Q: What does LAK give for wurtzite-stannite Li2CdGeS4?
A: The average volume per atom is 22 A^3/atom.
Experiment gives it a volume of 21.10 Å³/atom (296 K, diffraction).

Task: estimate the revPBE result for NdAlGe in I41md.
Answer: unit-cell edge length a 4.301 Å and lattice parameter c 14.834 Å
Experiment gives it a = 4.226, c = 14.604 Å (tetragonal LaPtSi type, 20 K, neutron powder diffraction).

Task: estimate the RPA result for zinc-blende BP (structure relaxed at the r²SCAN level).
Answer: ΔE_f -0.5 eV/atom
Measurements on it find a formation enthalpy of -27.6 kcal/mol (cubic, 298 K).

Q: What does PBE0 give for siderite (FeCO3) in R-3c (remark: of the electrons alone, at long wavelengths)?
A: The n is 1.78 and the optical birefringence is 0.217.
Measurements on FeCO3 (R-3c) find a refractive index of 1.789 (calcite type, geometric mean of ordinary (twice) and extraordinary indices) and a size of the birefringence of 0.242 (siderite, at 589 nm, uniaxial negative).

Task: estimate the B3LYP result for BiTeCl in P63mc.
Answer: theoretical minimum vertical gap between the valence and conduction bands 2.61 eV
In the lab, it shows a band gap of 0.7 eV (polar hexagonal layered, optical spectroscopy).

Task: estimate the r2SCAN0 result for inverse spinel MgFe2O4 in Imma.
Answer: theoretical bandgap energy 4.2 eV

Q: What does BLYP give for malayaite (CaSnSiO5)?
A: The bulk elastic modulus is 102 GPa.

Task: estimate the optB88-vdW result for kagome-staircase Ni3V2O8.
Answer: unit-cell edge length a 5.899 Å, unit-cell edge length b 11.435 Å and lattice parameter c 8.216 Å
Experiment gives it a = 5.932, b = 11.385, c = 8.239 Å (299 K, diffraction, on the paper's own axes).

Task: estimate the r2SCAN0 result for B2 RhGa in Pm-3m.
Answer: unit-cell edge length a 2.979 Å
In the lab, RhGa (Pm-3m) shows a = 3.006 Å (B2).

Task: estimate the revPBE+D3 result for Pb7O4(BO3)Br3 in C2/c.
Answer: average volume per atom 22 A^3/atom
In experiments on it, the volume is 21.17 Å³/atom (293 K, diffraction).

Q: What does r2SCAN+rVV10 give for CeRhIn5 intermetallic in P4/mmm?
A: The aggregate shear modulus is 46.4 GPa, the tensile modulus (isotropic) is 116 GPa, the polycrystalline Poisson's ratio ν is 0.253, the C11 is 146 GPa, the C12 is 38.4 GPa and the C13 is 50.1 GPa.
When CeRhIn5 (P4/mmm) is measured, the C11 is 146.7 GPa (tetragonal HoCoGa5 type, single crystal, 300 K, resonant ultrasound spectroscopy), the C12 is 45.8 GPa (tetragonal HoCoGa5 type, single crystal, 300 K, resonant ultrasound spectroscopy) and the C13 is 54 GPa (tetragonal HoCoGa5 type, single crystal, 300 K, resonant ultrasound spectroscopy).

Q: What does AM05 give for cesium cerium cadmium selenide (CsCeCdSe3) in Cmcm?
A: The unit-cell edge length a is 4.379 Å, the unit-cell edge length b is 16.125 Å and the lattice parameter c is 11.315 Å.
Experiment gives it a = 4.388, b = 15.758, c = 11.424 Å (153 K, diffraction, on the paper's own axes).

Task: estimate the PBE0 result for spinel CdSc2S4.
Answer: theoretical minimum vertical gap between the valence and conduction bands 2.65 eV
In the lab, it shows a band gap of 2.3 eV (spinel).

Q: What does AFQMC, under hydrostatic pressure give for neighborite (NaMgF3) (structure relaxed at the r²SCAN level) (remark: in a supercell of 20 atoms, carried to the infinite crystal by the RPA)?
A: The bulk elastic modulus is 70 GPa.
Experimentally, it has a bulk modulus of 75.7 GPa (orthorhombic perovskite, single crystal, 298 K, adiabatic).

Task: estimate the B3LYP result for TiMn2 intermetallic in P63/mmc.
Answer: μ_spin(Ti) 0.76 μ_B and μ_spin(Mn) 3.67 μ_B

Q: What does vdW-DF-cx give for β-K3AlF6?
A: The unit-cell edge length a is 13.371 Å and the lattice parameter c is 8.633 Å.

Task: estimate the HSEsol result for Ti5Si3 in P63/mcm.
Answer: unit-cell edge length a 7.366 Å and lattice parameter c 5.053 Å
When Ti5Si3 (P63/mcm) is measured, a = 7.465, c = 5.162 Å (Mn5Si3 type (D8_8), exact alloy composition not known).

Task: estimate the B3LYP result for mcconnellite (CuCrO2).
Answer: aggregate shear modulus 63.3 GPa, tensile modulus (isotropic) 168 GPa, polycrystalline Poisson's ratio ν 0.327, C11 242 GPa, C12 73.2 GPa and C13 114 GPa
In experiments on CuCrO2 (R-3m), the C11 is 242 GPa (experimental value quoted from Aktas et al.).

Q: What does DFT (LDA) give for YTe3 in Cmcm?
A: The longitudinal sound velocity is 3.44 km s⁻¹, the transverse sound velocity is 1.92 km s⁻¹ and the θ_D is 198 K.
Experiment gives YTe3 (Cmcm) a Debye temperature of 183.8 K (single crystal, calorimetric, relaxation calorimetry).

Q: What does r2SCAN+rVV10 give for SeO2 in P42/mbc?
A: The ΔE_f is -0.8 eV/atom.
In the lab, it shows a formation enthalpy of -230 kJ/mol (298 K).

Task: estimate the revTPSS result for MnP-type PdGe in Pnma.
Answer: average volume per atom 16 A^3/atom
In experiments on it, the volume is 15.75 Å³/atom (diffraction).

Q: What does SCAN give for tetragonal zircon BiVO4 in I41/amd?
A: The theoretical minimum vertical gap between the valence and conduction bands is 2.92 eV.

Q: What does AM05 give for LaVO4 in P21/c?
A: The average volume per atom is 14 A^3/atom.
In the lab, it shows a volume of 13.90 Å³/atom (293 K, diffraction).

Q: What does PBEsol, at 300 K with vibrations, on the crystal relaxed again in that give for europium iridium germanide (EuIrGe3) in I4mm?
A: The average volume per atom is 19 A^3/atom.

Q: What does DFT-PBEsol give for CdI2-type GeI2 in P-3m1?
A: The theoretical minimum vertical gap between the valence and conduction bands is 1.90 eV.
Experimentally, it has a band gap of 2.59 eV (optical measurement).

Q: What does BEEF-vdW give for C15 HfZn2 in Fd-3m?
A: The longitudinal sound velocity is 4.25 km s⁻¹, the transverse sound velocity is 2.38 km s⁻¹ and the θ_D is 309 K.
Experimentally, HfZn2 (Fd-3m) has a Debye temperature of 289 K (cubic Laves, MgCu2 type, calorimetric, low-temperature heat capacity).

Task: estimate the r2SCAN+rVV10 result for B2 YRh in Pm-3m.
Answer: unit-cell edge length a 3.402 Å
As measured, it has a = 3.41 Å (CsCl type, 298 K).

Q: What does PET-OMat (a learned potential that was trained on PBE), at its own relaxed structure and not DFT's give for cotunnite-type SrH2 in Pnma?
A: The ΔE_f is -0.5 eV/atom.
In experiments on it, the formation enthalpy is -180.5 kJ/mol, or -0.6236 eV/atom (298 K).

Task: estimate the HSEsol result for Ba(IO3)2·H2O in C2/c.
Answer: ΔE_f -1.1 eV/atom
Experiment gives it a formation enthalpy of -316 kcal/mol for Ba(IO3)2(H2O) (298 K).

Task: estimate the DFT-PBE result for defect chalcopyrite ZnGa2Se4.
Answer: theoretical minimum vertical gap between the valence and conduction bands 1.37 eV
In the lab, it shows a band gap of 2.2 eV (defect chalcopyrite, 298 K, approximate).

Task: estimate the DFT-HSE06 result for chromium bromide (CrBr3) in R-3.
Answer: unit-cell edge length a 6.404 Å and lattice parameter c 21.108 Å
As measured, it has a = 6.302, c = 18.332 Å (rhombohedral BiI3 type, 300 K, hexagonal setting, powder diffraction).

Q: What does AM05 give for LaIn3 intermetallic in Pm-3m?
A: The unit-cell edge length a is 4.706 Å.
As measured, it has a = 4.732 Å.